First-principles data

crystal, symmetry, system, functional, remark, result, measured
monoclinic FeRuSe2Te2, P2/m, -, DFT-PBE, doubtful, minimum distance from Fe to its nearest neighbors 2.426 Å; longest Fe bond length in the first coordination shell 2.525 Å, -
Ga5Al3Se6S2, P3m1, +1% biaxial strain in the (0001) plane, PBE+D3(BJ), -, cell volume per atom 24.2 Å³/atom, -
Pt3SSe4Te, -, "isolated sheet, +1.6% uniaxial strain along the shortest lattice vector", DFT-PBEsol, doubtful, ionization potential (IP) 5.80 eV, -
wurtzite GeSi, P6_3mc, uniaxial [1-100] strain of +2%, GFN1-xTB (tight binding), -, softest optical mode frequency at q = 0 (negative if unstable) 62.39 cm⁻¹, -
monoclinic Ga5InN6, P2/m, -, DFT-PBE, -, cell volume per atom 10.6 Å³/atom, -
AlB2N3, Imm2, +1.5% shear strain between [010] and [001], GW (G0W0 from PBEsol), -, computed band-gap energy 4.51 eV, -
SrAl2PbO6, P4/mmm, -, DFT (r2SCAN), -, volumetric mass density 6.888 g/cm3; avg. NN distance rNN 2.033 Å; cell length a 3.786 Å; unit cell dimension c 7.481 Å; ⟨d⟩ from the Pb site to its 12 NNs 2.631 Å, -
alpha-N4Si3, P31c, (0001) in-plane biaxial strain of +1.5%, DFT-PBE, doubtful, reciprocal of the direction-averaged inverse hole effective mass 1.348 m0; strain energy per atom 6.831 meV atom⁻¹, -
trigonal Cu4GaIn3O8, P-3m1, (0001) in-plane biaxial strain of -0.75%, DFT-PBEsol, -, strain energy per atom 1.056 meV atom⁻¹; mean in-plane stress σ∥ (positive = tensile) -1.510 GPa, -
Na3LiGe4, Pnma, -, hybrid DFT (HSE06), -, computed band-gap energy 1.51 eV, -
Zr4CN3, Pmmm, -, DFT-PBE, doubtful: it includes the strain energy of another functional's geometry, formation enthalpy -1.58 eV/atom, -
tetragonal BaOSeSr, P4/mmm, at the lattice parameters of BaSrOS, DFT-PBE, -, computed band-gap energy 1.59 eV, -
monoclinic Al4As3Sb, Cm, (010) in-plane biaxial strain of +4.5%, DFT-PBEsol, -, cell length a 14.22 Å; b-axis lattice constant 4.009 Å; unit cell dimension c 7.427 Å; volumetric mass density 3.621 g/cm3; avg. NN distance rNN 2.529 Å; minimum distance from As to its nearest neighbors 2.497 Å, -
tetragonal HfO6Pb2Ti, I4/m, uniaxial [100] strain of +1.5%, MACE-MPA-0 (machine-learned potential), -, strain energy per atom 1.728 meV atom⁻¹; σ_uniaxial (tensile > 0) 2.757 GPa, -
3C-CSi, F-43m, uniaxial [001] strain of -1.2%, DFT (LDA), without LO-TO splitting, top zone-centre optical mode 805 cm⁻¹, "unstrained CSi (3C (zinc blende), F-43m): highest zone-centre phonon = 797.5 cm⁻¹ (292 K, FTIR reflectance)"
zinc-blende BN, -, -, r2SCAN+D3(BJ), -, average high-frequency dielectric constant 4.447; isotropically averaged refractive index n(λ → ∞) 2.109; Δn (ne − no) 0.000, "electronic permittivity = 4.5 (cubic, 300 K), refractive index = 2.117 (zincblende, nominally at 540-590 nm); BN (hexagonal layered (hBN), P63/mmc): size of the birefringence = 0.9 (single crystal, at 250 nm, optically negative, imaging spectroscopic ellipsometry)"
SSe3Zr2, -, "isolated sheet, -1.5% in-plane biaxial strain", MS2, -, E_vac − E_CBM 5.27 eV, -
orthorhombic B3NP2, Imm2, (100) in-plane biaxial strain of +3%, DFT-PBEsol, without LO-TO splitting, top zone-centre optical mode 881 cm⁻¹, -
CuSbSe2, P4mm, -, PBE+D3(BJ), -, cell volume per atom 22.5 Å³/atom, -
monoclinic O8Ti2VW, C2/m, (010) in-plane biaxial strain of +0.5%, DFT-PBE, -, magnetic moment per atom 0.23 μB/atom, -
TaSnTe4, -, "sheet, +3% biaxial strain in its plane", DFT (r2SCAN), without LO-TO splitting, top zone-centre optical mode 162 cm⁻¹, -
trigonal Nb2S3Se, P3m1, external pressure of 1.5 GPa, GFN1-xTB (tight binding), -, DOS within ~0.2 eV of EF 1.452 states/eV per atom, -
HfSiO4, Cmmm, -, DFT-PBEsol, -, bulk modulus K 259 GPa, -
hexagonal C2GeSi3, P6_3mc, -, PET-OMat-S (machine-learned potential), -, cell volume per atom 13.2 Å³/atom, -